First-principles data

compound & symmetry & system & functional & remark & result & lab value \\
\hline
paramontroseite VO2 & Pnma & -1% biaxial strain in the (001) plane & PBEsol & - & density of states within about 0.4 eV of the Fermi level 0.495 states/eV per atom; spin polarisation near the Fermi level 83.52 %; largest spin moment on one atom 0.833 μB; energy relative to the unstrained cell 1.360 meV/atom; mean in-plane stress, positive in tension -2.252 GPa & - \\
intermetallic BaSr5Mg2Ag4 & I4/mmm & - & PBEsol & - & density of states within about 0.4 eV of the Fermi level 0.778 states/eV per atom; shear modulus (Hill average) 12.91 GPa; Young's modulus (Hill average) 33.43 GPa; highest zone-centre vibration of the computed cell 163.4 cm⁻¹; energy of mixing from Ba3MgAg2 and Sr3MgAg2 in the P4/mmm structure 1.254 meV/atom; Poisson's ratio (Hill average) 0.295 & - \\
V4NiPd & P2/m & - & LDA & - & density of states within about 0.4 eV of the Fermi level 1.072 states/eV per atom & - \\
ordered Ba0.5Sr0.5Bi5 & C2/m & strained +2.25% in shear between [010] and [100] & r2SCAN & doubtful: it relaxed to a cell whose proportions differ from the given one's by over 8% & density of states within about 0.4 eV of the Fermi level 0.425 states/eV per atom; energy relative to the unstrained cell 0.614 meV/atom; shear stress 0.252 GPa & - \\
δ-YH2 & Fm-3m & - & r2SCAN & - & density of states within about 0.4 eV of the Fermi level 0.215 states/eV per atom; Drude plasma energy (mean over directions) 4.741 eV; resistivity times mean free path, ρλ (mean over directions) 15.10 10⁻¹⁶ Ω m² & YH2 (Fm-3m): plasma energy = 4.45 eV (film, ellipsometry) \\
molybdenum titanium nitride MoTi5N6 & P4/mmm & in the ZrTi5N6 lattice & r2SCAN+SOC & - & density of states within about 0.4 eV of the Fermi level 0.502 states/eV per atom & - \\
lithium rhodium germanide LiRh2Ge & Immm & - & LDA & - & density of states within about 0.4 eV of the Fermi level 0.273 states/eV per atom & - \\
barium lutetium palladium phosphide BaLuPd2P2 & C2/m & - & PBEsol & - & density of states within about 0.4 eV of the Fermi level 0.354 states/eV per atom; highest zone-centre vibration of the computed cell 332.1 cm⁻¹ & - \\
hafnium niobium tantalum germanide HfNbTa2Ge2 & Cmcm & under 2.5 GPa & optB88-vdW & - & density of states within about 0.4 eV of the Fermi level 0.480 states/eV per atom & - \\
indium zirconium nitride InZr2N3 & C2/m & - & PBEsol & - & density of states within about 0.4 eV of the Fermi level 0.214 states/eV per atom; highest zone-centre vibration of the computed cell 558.9 cm⁻¹ & - \\
W5AlN6 & P3m1 & - & PBEsol & - & density of states within about 0.4 eV of the Fermi level 0.558 states/eV per atom; shear modulus (Hill average) 79.21 GPa; Young's modulus (Hill average) 218.2 GPa; elastic constant C11 366.6 GPa; elastic constant C12 225.1 GPa; elastic constant C13 228.4 GPa & - \\
Ta2ZrTiSi2 & C2/m & - & HSE06 & - & density of states within about 0.4 eV of the Fermi level 0.465 states/eV per atom; energy of mixing from TaTiSi and TaZrSi in the I4/mmm structure 6.453 meV/atom & - \\
intermetallic BaPtAu4 & Cmmm & - & r2SCAN & - & density of states within about 0.4 eV of the Fermi level 0.284 states/eV per atom; highest zone-centre vibration of the computed cell 173.0 cm⁻¹; energy of mixing from BaPt5 and BaAu5 in the P6/mmm structure -41.98 meV/atom & - \\
barium tantalum niobium oxide Ba2TaNbO6 & Fm-3m & - & r2SCAN & - & density of states within about 0.4 eV of the Fermi level 0.268 states/eV per atom; shear modulus (Hill average) 99.11 GPa; Young's modulus (Hill average) 253.0 GPa; highest zone-centre vibration of the computed cell 706.9 cm⁻¹; energy of mixing from BaNbO3 and BaTaO3 in the Pm-3m structure -7.781 meV/atom; Poisson's ratio (Hill average) 0.276 & - \\
chromium selenide CrSe2 & Pa-3 & - & r2SCAN & - & density of states within about 0.4 eV of the Fermi level 0.368 states/eV per atom; spin polarisation near the Fermi level 34.08 %; largest spin moment on one atom 2.846 μB & - \\
molybdenum germanide Mo2Ge & I4/mcm & - & HSE06 & - & density of states within about 0.4 eV of the Fermi level 0.630 states/eV per atom; highest zone-centre vibration of the computed cell 345.7 cm⁻¹ & - \\